Computed values

r2SCAN+U gives EuPtN in P42/mmc an energy of the trivalent state above the divalent one of 0.69 eV per ion and a shrinkage in volume from the divalent to the trivalent state of 7.5 %. DFT-r2SCAN gives the manganese iron selenide MnFeSe₂ in Ibam a volume of 23.8 Å³/atom. HSEsol gives the potassium palladium arsenide K₂PdAs₂ in Cmcm a volume of 27.6 Å³/atom. r2SCAN+rVV10 gives the rubidium aluminum fluoride RbAlF₄ in P-62m a magnetic moment of 0.00 μB/atom. RPBE against the same mixture relaxed again gives TaCo₂Ni₇ intermetallic in P4/nmm (compare: mixture) an energy in RPBE above the mixture of its competing phases of 27 meV per atom. DFT-HSE06 predicts that the barium ruthenium oxide BaRu₂O₆ in P-31m has a largest atomic moment of 1.54 μB, a magnetisation of 0.00 T and a lead of parallel spins over the best other order of -168 meV per magnetic atom. r2SCAN+rVV10 gives U2BiSb in R-3m a volume of 31.8 Å³/atom. DFT-r2SCAN predicts that the cesium lead oxide Cs₂Pb₂O₅ in C2/m (remark: the crystal is unstable) has an energy to give off O2 of -1.62 eV per molecule. r2SCAN+U gives the rubidium manganese palladium fluoride Rb₂MnPdF₆ in Fm-3m a largest atomic moment of 4.10 μB, a magnetisation of 0.23 T and a lead of parallel spins over the best other order of 56 meV per magnetic atom. DFT-HSE06 gives calcite-type VBO3 in R-3c a calculated least direct gap of 2.90 eV and a density of 4.08 g/cm³. DFT-HSE06 gives the sodium tungsten nitride Na₉W₂N₇ in R3 a calculated band gap of 1.94 eV. DFT-PBE predicts that CaN₆ in Fddd has a volume of 13.7 Å³/atom. DD-RSH-CAM with spin-orbit coupling gives STe₃Zn₄ in Pmn2₁ a calculated excess of the least direct gap over the band gap by DD-RSH-CAM of 0.00 eV. DFT-r2SCAN gives the cobalt beryllium silicide CoBe₄Si in F-43m a density of 4.08 g/cm³, an energy above competing phases of 23 meV/atom, a cohesive energy of 4.25 eV/atom and a states at Fermi level of 0.27 per eV per atom. DFT-r2SCAN predicts that the aluminum chromium sulfide Al₂Cr₂S₅ in P-3m1 has a magnetic moment of 0.00 μB/atom. DFT-PBE predicts that the rubidium lead oxide Rb₂PbO₃ in Cmc2₁ has a volume of 21.4 Å³/atom. In the lab, it shows a volume of 20.34 Å³/atom (diffraction). DFT-r2SCAN predicts that bronze-phase O₂Ti has a magnetic moment of 0.00 μB/atom. r2SCAN+rVV10 predicts that CCr₂Na₂P₂ in I4/mmm has a formation energy of -0.29 eV/atom. r2SCAN+U predicts that the strontium iron oxide SrFeO₃ in R-3m has a volume of 12.0 Å³/atom. r2SCAN+U gives the strontium manganese oxide Sr₅Mn₂O₉ in Imm2 a density of 5.15 g/cm³ and an energy above competing phases of 97 meV/atom. r2SCAN+U gives the barium chromium fluoride Ba₂CrF₆ in Pmmm a largest atomic moment of 2.90 μB, a magnetisation of 0.00 T and a lead of parallel spins over the best other order of -26.9 meV per magnetic atom. DFT-r2SCAN gives NaScSe2 in P21/m a calculated band gap of 1.58 eV. BEEF-vdW gives wurtzite BeO in P63mc a formation energy of -2.75 eV/atom. As measured, it has a formation enthalpy of -3.158 eV/atom (298 K). r2SCAN+rVV10 predicts that zinc-blende ClCu in F-43m has a density of 4.36 g/cm³ and a cohesive energy of 3.30 eV/atom. In the lab, it shows a density of 4.14 g/cm³ (cubic, 298 K) and a cohesive energy of 144.4 kcal/mol (298 K).